First-principles data

Crystal & Space group & Case & Theory & Remark & Result & experiment \\
\hline
calcium squarate & No. 141 & uniaxially strained by +1.6% along [100] & RS-DDH & - & calculated direct band gap 7.130 eV & - \\
MAX-phase Ti$_2$GaC & - & - & DFT-PBEsol & - & mean atomic volume 13 Å3/atom & - \\
CaZnO$_2$ & No. 59 & - & MS0 & doubtful: it includes the strain energy of another functional's geometry & ΔH$_f$ -2.2 eV atom⁻¹ & - \\
dicalcium magnesium disilicate & No. 113 & - & DFT-r2SCAN & - & C33 166.2 GPa; C44 30.52 GPa; ν$_{VRH}$ 0.313; polycrystalline longitudinal sound velocity 7.232 km/s; polycrystalline transverse sound velocity 3.770 km/s; Debye temperature from elastic constants 537.7 K & C33 151 GPa (295 K, piezoelectric resonance), C44 30 GPa (295 K, piezoelectric resonance) \\
In$_5$N$_2$P$_2$Sb & No. 160 & at p = 1 GPa & DFT-r2SCAN & - & a 3.949 Å; unit cell dimension c 50.34 Å; density 5.759 g/cm³; average nearest-neighbor distance 2.349 Å; shortest In–neighbor distance in the first coordination shell 2.135 Å; maximum first-shell In–neighbour separation r$_{max}$ 2.539 Å & - \\
PuRu & Pm-3m & +2.4% uniaxial strain along [110], other dimensions held & PBEsol+SOC & doubtful & near-Fermi-level density of states (DOS, window half-width ≈ 0.2 eV) 2.466 states/eV per atom; largest local spin magnetic moment μ$_{spin}$ 4.259 μ_B; maximum absolute m$_{orb}$ over all atomic sites 1.930 μ_B & - \\
Sc4Zr2Al2SiC & I4/mmm & - & MGGAC & - & near-Fermi-level density of states (DOS, window half-width ≈ 0.2 eV) 0.430 states/eV per atom & - \\
Al$_2$NiAg$_3$ & No. 12 & - & DFT (LDA) & - & near-Fermi-level density of states (DOS, window half-width ≈ 0.2 eV) 0.341 states/eV per atom & - \\
K$_2$CdCl$_4$ & No. 12 & - & DFT-r2SCAN & - & bulk modulus B$_0$ 21 GPa & - \\
Cd$_3$S$_2$Te & No. 8 & biaxially strained by +4.5% in the (001) plane & DFT-r2SCAN & - & hole eff. mass (directional harmonic avg.) 0.500 m0; average in-plane stress (σ$_{xx}$ + σ$_{yy}$)/2 (tensile > 0) 3.604 GPa & - \\
zirconia & No. 60 & - & DFT-HSE06 & - & calculated direct band gap 5.990 eV & ZrO2 (monoclinic, P21/c): smallest direct gap 5.3 eV (electron energy loss spectroscopy) \\
monoclinic CaSi$_2$O$_5$ & - & - & DFT-HSE06 & - & mean atomic volume 10 Å3/atom & volume 10.00 Å³/atom (diffraction) \\